{"formula": "rhombohedral PdCu6", "sg": "R-3m, #166", "case": "Pt_Cu (site 3 of 3), substituted fraction x = 1/24", "xc": "DFT (PBEsol)", "average DOS within approximately ±0.4 eV of the Fermi level [states/eV per atom]": 0.324}
{"formula": "B2 iron monoaluminide", "xc": "DFT (PBEsol)", "average DOS within approximately ±0.4 eV of the Fermi level [states/eV per atom]": 1.165, "spin polarization near the Fermi level [%]": -59.45, "largest atomic spin magnetic moment [μ_B]": 0.734, "lab value": "ordered moment 0 μB (for Fe)"}
{"formula": "rhombohedral Y8Si3Te3Se", "sg": "R-3m, #166", "case": "neutral H_i, 30-atom supercell", "xc": "DFT (PBEsol)", "average DOS within approximately ±0.4 eV of the Fermi level [states/eV per atom]": 0.396}
{"formula": "tetragonal Sn3PbSi2", "sg": "I-4m2, #119", "xc": "r2SCAN+rVV10", "average DOS within approximately ±0.4 eV of the Fermi level [states/eV per atom]": 0.094}